DFT results

Crystal; Space group; Case; Functional; Volume [Å3/atom]; experimental value
Cd2IrSr; Cm; -; BEEF-vdW; 27; -
HfZrAsN; R3m; -; PBEsol; 15; -
RhVGe; F-43m; -; PET-OMat-S (machine-learned potential); 16; -
InGeTe2; R-3m; -; PET-OMat-S (machine-learned potential); 29; -
Mg8SeSTe6; Pm; -; PET-MAD-S 1.6+D3(BJ) (machine-learned potential); 31; -
CuLaMg; P4/nmm; -; r²SCAN+SOC; 24; -
MgHg2Zn3S6; P3m1; -; MACE-MPA-0+D3(BJ) (machine-learned potential); 22; -
CsFrAt2; P4/mmm; (001) in-plane biaxial strain of +1.6%; r²SCAN; 55; -
Pb3ZrLa4O4; I4mm; -; PBEsol; 24; -
AlYN2; P3m1; -; PBEsol; 14; -
CSi4; I-4m2; -; PBEsol; 16; -
Cd3MgO4; P-43m; -1.5% [110] uniaxial strain; MACE-MPA-0+D3(BJ) (machine-learned potential); 15; -
hexagonal MoSi2; -; (10-10) in-plane biaxial strain of +2.4%; PET-OMat-S+D3(BJ) (machine-learned potential); 14; unstrained MoSi2 (I4/mmm): volume = 13.42 Å³/atom (diffraction)
In2ScGaN4; Cm; (100) in-plane biaxial strain of -2%; PBEsol; 11; -
Pt3Ba2; P-3m1; -; rMS-RPBEl; 35; -
MoCs2O2S2; C2/c; (001) in-plane biaxial strain of -1.2%; vdW-DF; 29; -
AuZn5; P-62m; at 10 GPa; WC; 13; -
Al3PAs2; P3m1; +0.8% biaxial strain in the (0001) plane; GFN1-xTB (tight binding); 22; -
GaCuMn; P6_3/mmc; (11-20) in-plane biaxial strain of +0.8%; r²SCAN; 14; -
Al2Ga5P3Sb4; R3m; (0001) in-plane biaxial strain of -1.5%; PET-OMAD-S (machine-learned potential); 24; -
ScLuS2BrCl; Pmm2; -; SCAN+rVV10; 25; -
Pb4PdPt; P4/mmm; -; SOGGA; 25; -
Ag4PtPd4; I4/mmm; +1% [001] uniaxial strain; r²SCAN; 16; -
Ge3S2Se; Immm; -; PET-MAD-S 1.6 (machine-learned potential); 21; -
Cs2PtC2; P-3m1; -; HSE06; 30; volume = 28.71 Å³/atom (diffraction)
Be3MgH4F4; C2; -; PET-MAD-S 1.6 (machine-learned potential); 12; -
Nb2Ta2Zr; C2/m; -; LDA; 18; -
InZrSc2; P4/mmm; (001) in-plane biaxial strain of +2%; LDA; 22; -
γ′-AlNi3; Pm-3m; -; EAM (force field); 11; -
PbSnBa2O6; R3; -; MACE-MPA-0 (machine-learned potential); 18; -
Ni2Co2Ru; R-3m; -; MACE-MPA-0 (machine-learned potential); 12; -
La2MgSiO6; I4/m; -; HSE06; 11; -